Computed values

monoclinic ZrWSe2Te2 [P2/m, monoclinic] by PBEsol => D(E) averaged from about 0.2 eV below to about 0.2 eV above EF 0.621 states/eV per atom, VRH shear modulus G 25.05 GPa, VRH Young's modulus 60.58 GPa
Ag [Fm-3m] by r2SCAN => D(E) averaged from about 0.2 eV below to about 0.2 eV above EF 0.262 states/eV per atom, average Fermi velocity 14.63 10⁵ m/s
cubic AgAs3 [Pm-3m, cubic] by LDA => D(E) averaged from about 0.2 eV below to about 0.2 eV above EF 0.636 states/eV per atom
tetragonal LiSc2Ga2 [P4/mbm, tetragonal] by r²SCAN+rVV10 => D(E) averaged from about 0.2 eV below to about 0.2 eV above EF 0.685 states/eV per atom
1T-chromium ditelluride by PBEsol => D(E) averaged from about 0.2 eV below to about 0.2 eV above EF 0.504 states/eV per atom, average Fermi velocity 5.221 10⁵ m/s, spin polarization ratio near the Fermi energy 48.47 %, largest single-site spin moment (m_max) 2.532 Bohr magnetons
trigonal InAlAsBi [P3m1, trigonal], keeping the InAlAsSb lattice by LDA => D(E) averaged from about 0.2 eV below to about 0.2 eV above EF 0.136 states/eV per atom
tetragonal YScPb [I4/mmm, tetragonal], keeping the YScGe lattice by LDA => D(E) averaged from about 0.2 eV below to about 0.2 eV above EF 1.228 states/eV per atom
orthorhombic V2S5 (vanadium(V) sulfide) [Cmmm, orthorhombic], external pressure of 1.5 GPa by r2SCAN => D(E) averaged from about 0.2 eV below to about 0.2 eV above EF 0.411 states/eV per atom, spin polarization ratio near the Fermi energy 51.94 %, largest single-site spin moment (m_max) 1.060 Bohr magnetons
MoTe2 (molybdenum(IV) telluride), 2D sheet by WC => D(E) averaged from about 0.2 eV below to about 0.2 eV above EF 0.216 states/eV per atom
tetragonal IrCu3 [I4/mmm, tetragonal] by PBEsol => D(E) averaged from about 0.2 eV below to about 0.2 eV above EF 0.807 states/eV per atom, average Fermi velocity 2.354 10⁵ m/s, Drude plasma energy ħω_p averaged over directions 3.417 eV, ħω_p,ab 3.790 eV, c-axis Drude plasma frequency 2.512 eV, orientation-averaged ρλ product 12.52 10⁻¹⁶ Ω m²
CoPd5Br2, 2D sheet by r2SCAN => D(E) averaged from about 0.2 eV below to about 0.2 eV above EF 0.805 states/eV per atom, spin polarization ratio near the Fermi energy -43.53 %, largest single-site spin moment (m_max) 2.445 Bohr magnetons
tetragonal SrInVO4 [I4mm, tetragonal], external pressure of 2.5 GPa by SCAN (remark: doubtful: a missing or small moment may come from starting with too little spin, or none) => D(E) averaged from about 0.2 eV below to about 0.2 eV above EF 0.255 states/eV per atom
Pd4Al3Pb [R3] by WC => D(E) averaged from about 0.2 eV below to about 0.2 eV above EF 0.208 states/eV per atom
hexagonal ZrTiWC [P-6m2, hexagonal] by LDA => D(E) averaged from about 0.2 eV below to about 0.2 eV above EF 0.804 states/eV per atom
Zr2VWTe8, 2D sheet by PBEsol (remark: not the ground state) => D(E) averaged from about 0.2 eV below to about 0.2 eV above EF 0.610 states/eV per atom, spin polarization ratio near the Fermi energy 30.37 %
trigonal GeSi3C3Sn [P3m1, trigonal], (11-20) plane strained biaxially by +1.2% by LDA => D(E) averaged from about 0.2 eV below to about 0.2 eV above EF 0.140 states/eV per atom, E_strain 4.127 meV/atom, mean biaxial stress (tension positive) 4.042 GPa
B2 PdAl [Pm-3m, cubic] by PBEsol => D(E) averaged from about 0.2 eV below to about 0.2 eV above EF 0.317 states/eV per atom, average Fermi velocity 10.46 10⁵ m/s
tetragonal RuNiAl2 [P4/mmm, tetragonal], (001) plane strained biaxially by +1.5% by PBE => D(E) averaged from about 0.2 eV below to about 0.2 eV above EF 0.346 states/eV per atom, average Fermi velocity 5.344 10⁵ m/s, E_strain 5.632 meV/atom, mean biaxial stress (tension positive) 4.632 GPa
B1 argentous fluoride, under uniaxial strain of +2.4% in the [001] direction by revPBE (remark: doubtful) => D(E) averaged from about 0.2 eV below to about 0.2 eV above EF 0.155 states/eV per atom
trigonal WTiS2Se2 [P3m1, trigonal], external pressure of 3 GPa by PBE => D(E) averaged from about 0.2 eV below to about 0.2 eV above EF 0.311 states/eV per atom
W3Ag [P2/m] by PBE => D(E) averaged from about 0.2 eV below to about 0.2 eV above EF 0.664 states/eV per atom, average Fermi velocity 3.715 10⁵ m/s, VRH shear modulus G 72.83 GPa, VRH Young's modulus 198.1 GPa, Drude plasma energy ħω_p averaged over directions 4.636 eV, orientation-averaged ρλ product 11.35 10⁻¹⁶ Ω m²
orthorhombic WCTe [Cmc2_1, orthorhombic] by PBE+D3(BJ) => D(E) averaged from about 0.2 eV below to about 0.2 eV above EF 0.491 states/eV per atom
monoclinic ordered Sn0.2Si0.3Ge0.5 [Cm, monoclinic], (100) plane strained biaxially by +2.4% by PBEsol (remark: doubtful) => D(E) averaged from about 0.2 eV below to about 0.2 eV above EF 0.032 states/eV per atom
Ga3NAs2 [P3m1], +0.5% uniaxial strain along [0001] by PBE => D(E) averaged from about 0.2 eV below to about 0.2 eV above EF 0.106 states/eV per atom, E_strain 0.196 meV/atom, stress along the uniaxial loading direction (positive for tension) 0.727 GPa
Hf2MoN3 [P-3m1], on the lattice of Ti2MoN3 by PBEsol => D(E) averaged from about 0.2 eV below to about 0.2 eV above EF 0.361 states/eV per atom
hexagonal NiSb (nickel monoantimonide) [P6_3/mmc, hexagonal], wurtzite input cell by TPSS => D(E) averaged from about 0.2 eV below to about 0.2 eV above EF 0.702 states/eV per atom, ΔE (vs. P63/mmc phase) 394.1 meV/atom
B2 nickel monoaluminide [Pm-3m, cubic] by PBE => D(E) averaged from about 0.2 eV below to about 0.2 eV above EF 0.420 states/eV per atom, average Fermi velocity 7.197 10⁵ m/s, VRH shear modulus G 71.92 GPa, VRH Young's modulus 187.5 GPa, c11 206.5 GPa, c12 137.8 GPa [observed: shear modulus 71.5 GPa (B2, 298 K), Young's modulus 188 GPa, C11 212 GPa, C12 135.4 GPa (single crystal)]
rhombohedral RuNi [R-3m, rhombohedral] by LDA => D(E) averaged from about 0.2 eV below to about 0.2 eV above EF 1.281 states/eV per atom, average Fermi velocity 3.791 10⁵ m/s, ΔE (vs. P3m1 phase) 11.48 meV/atom
monoclinic ZrTi2CrC4 [C2/m, monoclinic], (001) plane strained biaxially by +1% by LDA => D(E) averaged from about 0.2 eV below to about 0.2 eV above EF 0.484 states/eV per atom, spin polarization ratio near the Fermi energy 34.83 %, largest single-site spin moment (m_max) 0.958 Bohr magnetons
trigonal CrSSe [P3m1, trigonal], (0001) plane strained biaxially by -3% by LDA => D(E) averaged from about 0.2 eV below to about 0.2 eV above EF 0.649 states/eV per atom, average Fermi velocity 2.787 10⁵ m/s, spin polarization ratio near the Fermi energy 78.58 %, largest single-site spin moment (m_max) 2.196 Bohr magnetons
orthorhombic BaZrTe6 [Amm2, orthorhombic], (001) plane strained biaxially by -3% by PBEsol+D3(BJ) => D(E) averaged from about 0.2 eV below to about 0.2 eV above EF 0.316 states/eV per atom
FeRhNi2 [Pmm2] by optB86b-vdW => D(E) averaged from about 0.2 eV below to about 0.2 eV above EF 0.959 states/eV per atom, spin polarization ratio near the Fermi energy -9.68 %, largest single-site spin moment (m_max) 2.921 Bohr magnetons